Calculated properties

When HfRuTiSi₂ in I4̄m2, tetragonal is calculated with hybrid DFT (HSE06), the lowest optical phonon at the zone centre (negative if imaginary) is 111.4 cm⁻¹.
We ran Stillinger-Weber (force field) on Hg₂SeS in Cmmm, orthorhombic and found that its volume is 28.7 Å³ per atom.
We ran DFT-PBEsol on Pb₃Hg₂SSe₄ in R3m, rhombohedral (lattice fixed to that of Cd₃Hg₂SSe₄) and found that its lowest optical phonon at the zone centre (negative if imaginary) is -40.51 cm⁻¹.
When TiSnS₄ in P222₁, orthorhombic is calculated with DFT (r2SCAN), the lowest optical phonon at the zone centre (negative if imaginary) is 50.47 cm⁻¹, the mean lattice thermal conductivity at 300 K is 1.547 W/(m K) and the mean lattice thermal conductivity at 300 K with a single isotope of each element is 1.557 W/(m K).
When LiHg₂BSe₄ in I4̄, tetragonal (-1.5% isotropic strain within the (001) plane) is calculated with WC, the calculated smallest direct gap is 0.894 eV.
When gray As in R-3m is calculated with GAM, the density of states within about 0.2 eV of the Fermi level is 0.073 states/eV per atom.
When Al₂B₄As₃PSb₂ in Cm, monoclinic is calculated with hybrid DFT (HSE06), the volume is 17.7 Å³ per atom.
We ran SCAN+rVV10 on cubic BAs in F-43m and found that its calculated smallest direct gap is 3.569 eV. In experiments on it, the smallest direct gap is 4.12 eV (zinc blende, 300 K, spectroscopic ellipsometry).